DFT results

CsMn4AlAs4 [I-4m2] by r2SCAN+rVV10 => average volume per atom 23.0 Å3/atom
Ta2Mo3B4 [#59], spin polarisation off by GGA-PBE => density 11.18 g/cc, cohesive energy E_c 7.28 eV per atom, density of states at the Fermi level 0.42 per eV per atom
cadmium dolomite (MgCd(CO3)2) by G0W0 with spin-orbit coupling => computed E_gap 6.92 eV
Li2EuSe2 [P-3m1] by r2SCAN+rVV10 => average volume per atom 22.1 Å3/atom
Ga4SeS3 [P3m1] by r2SCAN+rVV10 => computed E_gap 1.76 eV
BaMgZn4P4 [#164] by r²SCAN => formation energy -0.63 eV per atom
Ba3Sn2O5(OH)4 [#5] by r2SCAN+rVV10 => shear modulus of elasticity 62 GPa, modulus of elasticity in tension 156 GPa
Co2Al3 [#164], (11-20) surface plane by r²SCAN => WF 4.55 eV
HSi2O3Cl [#143] by r2SCAN+rVV10 => average volume per atom 17.8 Å3/atom
La2O2(O2) [#12] by r²SCAN => formation energy -3.14 eV per atom
RbAg2As [#129] by r2SCAN+rVV10 => computed E_gap 1.07 eV
rocksaline MgMoN2 by r²SCAN => average volume per atom 9.8 Å3/atom [experiment: volume 9.68 Å³/atom (298 K, diffraction)]
RhSe2 [#164] by r²SCAN => formation energy -0.44 eV per atom
layered antiperovskite Li7O2Br3 [#139] by GGA-PBE => average volume per atom 15.2 Å3/atom [experiment: volume 14.66 Å³/atom (diffraction)]
NaLuCr2O8 [#119] by r²SCAN => formation energy -2.37 eV per atom
CaCoIr [#74] by r²SCAN => magnetic moment 0.00 μ_B/atom
Li5CuS3 [#119] by r²SCAN => average volume per atom 14.9 Å3/atom
CsC2N3 [#189] by r²SCAN => average volume per atom 16.4 Å3/atom
La2OsO5 [#87] by GGA-PBE => formation energy -2.60 eV per atom
RbSrTe4 [#125] by r²SCAN => average volume per atom 38.8 Å3/atom
pyrite-type MgSe2 by DD-RSH-CAM with spin-orbit coupling => computed DD-RSH-CAM direct–fundamental gap difference E_g,dir − E_g 0.22 eV
SrCuMnAsO6 [C2] by r²SCAN => density 4.82 g/cc, decomposition energy (negative if stable) 135 meV atom⁻¹, cohesive energy E_c 4.69 eV per atom
KAgTe [#194] by r²SCAN => electronic part of the relative permittivity at the r²SCAN level 6.68
RbMn2Be2As3 [#99] by r2SCAN+rVV10 => maximum local magnetic moment 3.81 μB, spontaneous magnetization 0.00 T, energy change from FM to the most stable non-FM ordering -446.2 meV per magnetic atom
Cs2LuScO4 [P-3m1] by r²SCAN => magnetic moment 0.00 μ_B/atom
BiSbBr2 [#12] by HSEsol => average volume per atom 34.6 Å3/atom
ordered MnBr0.5Cl1.5 [#4] by r2SCAN+U => average volume per atom 23.9 Å3/atom
KRh(CN)2 [Amm2] by r²SCAN => computed smallest valence-to-conduction band separation at the same k-point 0.49 eV
RbCrCl3 [#15] by PBE+U => density 2.77 g/cc
fluorite-type MnF2 by HSE06+D3 => magnetic moment 0.00 μ_B/atom
K3Ag2Au7Se6 [C2/m] by HSE => computed smallest valence-to-conduction band separation at the same k-point 2.44 eV, density 6.26 g/cc
Zr7Zn2Te2 [#44], spin polarisation off by r²SCAN => density 6.99 g/cc, cohesive energy E_c 4.78 eV per atom, density of states at the Fermi level 1.032 per eV per atom